At the GFN1-xTB (tight binding) level, orthorhombic CoNi₃Si₈ (Cmmm, #65) (+2% uniaxial strain along [001]) shows a volume of 14.6 A^3/atom.
According to r2SCAN, rhombohedral Sc₂CO (R3̄m, #166) (+0.8% biaxial strain in the (0001) plane) has a volume of 12.2 A^3/atom.
At the PBE level, orthorhombic TaW₃ (Ama2, #40) shows a volume of 16.9 A^3/atom.
At the PBEsol level, tetragonal CuFeSe₂ (P4̄2m, #111) (-3% biaxial strain in the (001) plane) shows a volume of 18.4 A^3/atom. In experiments on unstrained CuFeSe2 (P-42c), the volume is 21.12 Å³/atom (diffraction).
At the PBEsol level, tetragonal NaPb₅ (P4̄2₁m, #113) shows a volume of 32.4 A^3/atom.
At the PBE level, CuPt-ordered In₀.₅Ga₀.₅P (-0.75% biaxial strain in the (0001) plane) shows a volume of 23.4 A^3/atom.
At the PBE level, wurtzite CdSe (P6₃mc, #186) shows a volume of 29.9 A^3/atom. In experiments on it, the volume is 28.05 Å³/atom (diffraction).
At the rev-vdW-DF2 level, tetragonal SnCdO₂ (P4mm, #99) (at 4 GPa) shows a volume of 15.3 A^3/atom.
At the LDA level, Pd2Si (P-62m) shows a volume of 13.6 A^3/atom. Experimentally, it has a volume of 13.94 Å³/atom (diffraction).
At the PET-OMat-S (machine-learned potential) level, monoclinic Cu₃In₅ (Pm, #6) shows a volume of 20.7 A^3/atom.
According to r2SCAN, AuTlTe2 (I-4m2) (-0.75% biaxial strain in the (001) plane) has a volume of 30.4 A^3/atom.
According to MACE-MPA-0+D3(BJ) (machine-learned potential), trigonal ordered MoS₀.₅SeTe₀.₅ (P3m1, #156) (+0.8% biaxial strain in the (0001) plane) has a volume of 20.8 A^3/atom.